1. Ru2Ga3 in I4/mmm, uniaxially strained by -0.75% along [100]: r²SCAN (remark: without LO-TO splitting) ω_max(Γ) 240 cm⁻¹
2. NbCuZn in P-6m2: r²SCAN (remark: without LO-TO splitting) ω_max(Γ) 252 cm⁻¹
3. KNa2PO3S in Cm, -1% (001) biaxial strain: GGA-PBEsol (remark: without LO-TO splitting) ω_max(Γ) 1030 cm⁻¹
4. Na2HgSiS2Se2 in C2: PET-OMAD-S+D3(BJ) (machine-learned potential) (remark: without LO-TO splitting) ω_max(Γ) 553 cm⁻¹
5. ScTiZn in P4/nmm: GGA-PBEsol (remark: without LO-TO splitting) ω_max(Γ) 290 cm⁻¹
6. ZrCo2P2 in P-3m1, 4.5 GPa: GGA-PBEsol (remark: without LO-TO splitting) ω_max(Γ) 433 cm⁻¹
7. MgPSe2Br in C2/m: PET-OMat-S (machine-learned potential) (remark: without LO-TO splitting) ω_max(Γ) 370 cm⁻¹
8. PtS in P42/m, +0.75% (001) biaxial strain: r²SCAN (remark: without LO-TO splitting) ω_max(Γ) 442 cm⁻¹
9. CsYHgBr6 in P312, 1 GPa: GGA-PBEsol (remark: without LO-TO splitting) ω_max(Γ) 204 cm⁻¹
10. Ba2SbCl in R-3m: GGA-PBEsol (remark: without LO-TO splitting) ω_max(Γ) 122 cm⁻¹
11. K2LiSb in R3m: HSEsol (remark: without LO-TO splitting) ω_max(Γ) 259 cm⁻¹
12. BePbGe2P4 in I-4, constrained to the BeCdGe2P4 lattice: GGA-PBEsol (remark: without LO-TO splitting) ω_max(Γ) 567 cm⁻¹
13. T′-phase La2CuO4, biaxially strained by +3% in the (110) plane, cell otherwise fixed: HISS (remark: without LO-TO splitting) ω_max(Γ) 496 cm⁻¹ [measured: unstrained La2CuO4 (Cmce): highest zone-centre phonon = 684 cm⁻¹ (10 K, infrared reflectance with Kramers-Kronig analysis)]
14. Cr3C in Immm: r²SCAN (remark: without LO-TO splitting) ω_max(Γ) 732 cm⁻¹
15. BaRuCdH6 in Cm: PET-OMAD-S+D3(BJ) (machine-learned potential) (remark: without LO-TO splitting) ω_max(Γ) 1937 cm⁻¹
16. dhcp Pd, uniaxially strained by +0.8% along [11-20]: HSE12s (remark: without LO-TO splitting) ω_max(Γ) 223 cm⁻¹
17. ZrNbRe2 in P4/mmm, +1.12% shear strain between [100] and [001]: HSE (remark: without LO-TO splitting) ω_max(Γ) 293 cm⁻¹
18. In4Te3 in R-3m, constrained to the Bi4Te3 lattice: GGA-PBEsol (remark: without LO-TO splitting) ω_max(Γ) 102 cm⁻¹
19. TiCoSi in P4/nmm: DFT-LDA (remark: without LO-TO splitting) ω_max(Γ) 437 cm⁻¹
20. Na2ZnO2 in I4/mmm: GGA-PBEsol (remark: without LO-TO splitting) ω_max(Γ) 761 cm⁻¹
21. CsLaS2O8 in P-3m1: SevenNet-0 (machine-learned potential) (remark: without LO-TO splitting) ω_max(Γ) 1190 cm⁻¹
22. KTlS5 in Cm: DFT-LDA (remark: without LO-TO splitting) ω_max(Γ) 464 cm⁻¹
23. Pb2Cd2S3Se in R-3m, shear strain of +1.2% between the [1-100] and [0001] directions: PET-MAD-S 1.6 (machine-learned potential) (remark: without LO-TO splitting) ω_max(Γ) 256 cm⁻¹
24. ordered WS0.75Se1.25 in P3m1: r²SCAN+D3(BJ) (remark: without LO-TO splitting) ω_max(Γ) 422 cm⁻¹